Simulation summary

Compound; Space group; System; Functional; Calculated band gap [eV]; measured
ZrSnS₄; P2/m, #10; 2D sheet, layer count 2; HSE06; 1.1; -
CdCl₂ (cadmium chloride); R-3m, #166; 2D sheet, layer count 3; HSE06@PBE; 5.0; bulk CdCl2 (R-3m): band gap 6.4 eV (single crystal, near-normal-incidence reflectance)
Hf₃SnGe₂Si₂O₁₆; C2, #5; -; mBJ; 4.9; -
Nb₂RuPt(110) surface; P4/mmm, #123; slab thickness = 6.0 Å; r2SCAN; 0.0; -
AlP (aluminum phosphide); -; 2D sheet; HSE06; 3.2; -
CoB (cobalt monoboride); Pnma, #62; (001) facet, slab thickness = 3.9 Å; PBE; 0.0; bulk CoB (Pnma): band gap 0 eV (a metal, no gap)
LuOF (lutetium oxyfluoride); R-3m, #166; (0001) facet, slab thickness = 18.6 Å; HSE06@PBE; 6.2; -
t-tellurium(10-11) surface; -; slab thickness = 16.0 Å; PBEsol; 0.0; bulk Te (P3121): band gap 0.33 eV
GeSi₂N₄; P2₁/m, #11; -; PBE; 3.7; -
ordered Cd₀.₂₅Zn₀.₇₅O(11-20) surface; P3m1, #156; slab thickness = 8.2 Å; HSE06@PBE; 2.5; Cd0.25Zn0.75O (alloy, P63mc): band gap 2.46 eV (film, near-band-edge luminescence)
Cd2ZnSTe2; Imm2; (010) surface, 4.3 Å film; LDA; 1.2; -
GaAlS₃; C2/m, #12; -; AM05; 1.5; -
YIn2N3; P-3m1; -; WC; 0.9; -
Si₂CN₄(100) surface; Aea2, #41; slab thickness = 13.8 Å; HSE06@PBE; 5.1; -
L11 PtPd(11-20) surface; R-3m, #166; slab thickness = 9.6 Å; PBE; 0.0; -
vacancy-ordered double perovskite rubidium hexachlorostannate; -; -; r2SCAN; 3.0; optical gap 4.42 eV (powder, diffuse reflectance)